DFT results

[PBEsol on rescaled r2SCAN geometries] vanadium carbide (Fm-3m), neutral Va_C, C chemical potential set to that of the pure element (remark: not checked against measurements; run without spin, though r2SCAN would give the crystal moments): defect formation energy = -0.58 eV
[DFT-r2SCAN] hafnium (P63/mmc), neutral v_Hf (remark: not checked against measurements): defect formation energy = 2.55 eV; vs experiment: Hf (α (hcp), P63/mmc): vacancy formation energy = 2.45 eV
[RPBE on rescaled r2SCAN geometries] palladium silicide (P-62m), neutral v_Si, most stable Si vacancy, Si chemical potential set to that of the pure element (remark: not checked against measurements): defect formation energy = 2.10 eV
[DFT-r2SCAN] trinickel silicide (Pm-3m), neutral v_Si, Si chemical potential set to that of the pure element (remark: not checked against measurements): defect formation energy = 3.71 eV
[PBEsol on rescaled RPBE geometries] cobalt (P63/mmc), neutral v_Co, ferromagnetic phase (remark: not checked against measurements): defect formation energy = 2.15 eV; vs experiment: Co (fcc, Fm-3m): vacancy formation energy = 1.25 eV (polycrystal, 833 to 1333 K, inferred from quenched-in internal friction, attribution to single vacancies uncertain, quenching)
[r2SCAN+rVV10 on rescaled r2SCAN geometries] niobium (Im-3m), neutral v_Nb (remark: not checked against measurements): defect formation energy = 2.96 eV; vs experiment: Nb (bcc, Im-3m): vacancy formation energy = 2.75 eV
[r2SCAN+rVV10 on rescaled r2SCAN geometries] rhodium silicide (Pnma), neutral v_Si, Si chemical potential set to that of the pure element (remark: not checked against measurements): defect formation energy = 3.20 eV
[RPBE on rescaled r2SCAN geometries] TiAl3 (I4/mmm), neutral Al vacancy, the lowest of the inequivalent Al sites, removed Al referred to the pure element (remark: not checked against measurements): defect formation energy = 2.29 eV
[DFT-r2SCAN] molybdenum mononitride (Pnma), neutral v_N, N chemical potential set to that of the pure element (remark: not checked against measurements; the defect's cell may have distorted, which slightly raises its energy): defect formation energy = 2.12 eV
[DFT-r2SCAN] vanadium disilicide (P6222), neutral Va_V, V chemical potential set to that of the pure element (remark: not checked against measurements): defect formation energy = 3.30 eV
[DFT-r2SCAN] nickel monosilicide (Pnma), neutral v_Si, Si chemical potential set to that of the pure element (remark: not checked against measurements): defect formation energy = 1.69 eV
[r2SCAN+rVV10 on rescaled r2SCAN geometries] CuAl2 (I4/mcm), neutral Al vacancy, removed Al referred to the pure element (remark: not checked against measurements): defect formation energy = 1.43 eV
[DFT-r2SCAN] cobalt monosilicide (P213), neutral v_Co, Co chemical potential set to that of the pure element (remark: not checked against measurements): defect formation energy = 1.25 eV
[RPBE on rescaled r2SCAN geometries] Mo (Im-3m), neutral Mo vacancy (remark: not checked against measurements): defect formation energy = 2.77 eV; vs experiment: Mo (Im-3m): vacancy formation energy = 3 eV (by positron annihilation)
[r2SCAN+rVV10 on rescaled r2SCAN geometries] zirconium nitride (Fm-3m), neutral v_N, N chemical potential set to that of the pure element (remark: not checked against measurements): defect formation energy = 3.60 eV
[DFT-r2SCAN] Ti2AlN (P63/mmc), neutral Al vacancy, removed Al referred to the pure element (remark: not checked against measurements): defect formation energy = 3.31 eV
[PBEsol on rescaled r2SCAN geometries] zirconium diboride (P6/mmm), neutral v_B, B chemical potential set to that of the pure element (remark: not checked against measurements): defect formation energy = 3.37 eV
[RPBE on rescaled r2SCAN geometries] tungsten (Im-3m), neutral v_W (remark: not checked against measurements): defect formation energy = 3.23 eV; vs experiment: W (Im-3m): vacancy formation energy = 3.67 eV (quenched-in resistivity)